Simulation summary

Task: estimate the optPBE-vdW result for a neutral Si vacancy (site 3 of 3) in Mn3Fe8Si5 [Pm-3m] (32-atom cell, from the pure elements) (remark: doubtful: it includes the strain energy of another functional's geometry).
Answer: formation energy 2.45 eV

Q: What does r²SCAN+SOC give for the (110) facet of Pt5Zn4Ga [P4/mmm, #123] (8.0 Å film) (remark: doubtful: it includes the strain energy of another functional's geometry)?
A: The specific surface energy is 1.64 J m⁻².

Q: What does HSE06 give for the (110) facet of VW2Ge3Si3 [I4mm, #107] (4.6 Å film)?
A: The density of states N(E) averaged over approximately EF ± 0.2 eV is 0.374 states/eV per atom.

Q: What does DD-RSH-CAM give for a neutral molybdenum-on-mercury antisite in mercury(II) molybdate [C2/c, #15] (24-atom cell)?
A: The calculated HOMO-LUMO energy gap ΔEHL is 0.000 eV, the total magnetic moment per cell is 2 Bohr magnetons and the maximum local spin moment is 2.502 Bohr magnetons.

Task: estimate the HSE06 result for strontium aluminum niobate [Fm-3m, #225].
Answer: a-axis lattice constant 7.770 Å
In experiments on it, a = 7.786 Å (experimental cell edge).

Q: What does HSE03 give for the (100) surface of Ag2GaBO4 [I-4] (12.1 Å film)?
A: The calculated VBM–CBM gap is 1.93 eV.

Task: estimate the MACE-MPA-0 (machine-learned potential) result for a neutral silicon-on-ruthenium antisite in LiTaRuSi [F-43m, #216] (32-atom cell, from the pure elements).
Answer: formation energy 3.40 eV

Task: estimate the r²SCAN result for a neutral boron vacancy defect (site 2 of 5) in LiB6C [Amm2, #38] (64-atom cell, from the pure elements).
Answer: formation energy 5.44 eV

Task: estimate the PBEsol result for titanium incorporated on the tungsten sublattice (site 2 of 4) in W4Ni3 [P1, #1] (1 in 16).
Answer: density of states N(E) averaged over approximately EF ± 0.4 eV 0.928 states/eV per atom

Q: What does r²SCAN give for a neutral Ge interstitial in Au4GeBi2 [P21/m] (28-atom cell)?
A: The density of states N(E) averaged over approximately EF ± 0.4 eV is 0.362 states/eV per atom.

Q: What does SCAN give for a neutral Cd vacancy in Pb2CdS3 [P-3m1] (24-atom cell, from the pure elements) (remark: doubtful: it includes the strain energy of another functional's geometry)?
A: The formation energy is 2.59 eV.

Q: What does PBEsol give for CuFeCl3Br [P1, #1]?
A: The a-axis lattice constant is 5.478 Å, the unit-cell edge length b is 5.549 Å and the unit-cell parameter c is 6.360 Å.

Q: What does r²SCAN give for germanium incorporated on the aluminum sublattice (site 2 of 3) in CoAl5 [P-3m1, #164] (1 in 20) (remark: doubtful)?
A: The substitution energy E_sub is 0.62 eV.

Task: estimate the HSE06 result for a neutral lithium vacancy defect (next to 4 Ga and 4 Li) in Li2RhGa [F-43m, #216] (32-atom cell, from the pure elements) (remark: doubtful: it includes the strain energy of another functional's geometry).
Answer: formation energy 1.06 eV

Task: estimate the vdW-DF3-opt1 result for tin incorporated on the silicon sublattice in Hf5Si3 [P63/mcm, #193] (1 in 18).
Answer: density of states N(E) averaged over approximately EF ± 0.4 eV 0.503 states/eV per atom

Q: What does PBEsol give for the (110) facet of ScHfP2 [I41/amd, #141] (9.2 Å film)?
A: The density of states N(E) averaged over approximately EF ± 0.2 eV is 0.345 states/eV per atom.

Task: estimate the r²SCAN result for a neutral sulfur vacancy defect (site 4 of 7) in Cd5Zn2S7 [Cm, #8] (28-atom cell, from the pure elements).
Answer: formation energy 2.89 eV

Task: estimate the HISS result for the (100) surface of Y5InTe4 [I4/m] (9.6 Å film) (remark: doubtful: it includes the strain energy of another functional's geometry).
Answer: specific surface energy 0.80 J m⁻²

Q: What does PBEsol give for PtIn4Ga [P4/mmm, #123]?
A: The density of states N(E) averaged over approximately EF ± 0.4 eV is 0.343 states/eV per atom.

Q: What does r²SCAN-L give for Mg4La3 [I4/mmm, #139]?
A: The density of states N(E) averaged over approximately EF ± 0.2 eV is 1.021 states/eV per atom.

Task: estimate the PET-OMat-S (machine-learned potential) result for CoNi2Cu2Al5 [P4mm, #99] (remark: without LO-TO splitting).
Answer: ω_max(Γ) 386 1/cm

Task: estimate the PET-MAD-S 1.6 (machine-learned potential) result for Ti4NbVSi4 [P4/m, #83].
Answer: polycrystalline shear modulus in the Voigt-Reuss-Hill approximation 110.7 GPa, Young's modulus (Voigt–Reuss–Hill average) 265.7 GPa, largest normal-mode wavenumber at the simulation cell's Brillouin-zone center 465.7 1/cm, alloy formation enthalpy from the P4/mbm parent compounds Ti2NbSi2 and Ti2VSi2 4.609 meV atom⁻¹, Hill-averaged Poisson ratio 0.200 and isotropic aggregate VP 7.694 km/s

Q: What does r²SCAN+rVV10 give for Nb substituting for V in Hf2TiV2S10 [P-3m1] (1 in 6)?
A: The density of states N(E) averaged over approximately EF ± 0.4 eV is 0.290 states/eV per atom, the spin polarization near EF is 80.32 %, the total magnetic moment per cell is 6.001 Bohr magnetons and the maximum local spin moment is 1.446 Bohr magnetons.

Task: estimate the PBEsol+D3(BJ) result for the (100) facet of Mg5Sb [Cmmm, #65] (11.1 Å film).
Answer: density of states N(E) averaged over approximately EF ± 0.2 eV 0.419 states/eV per atom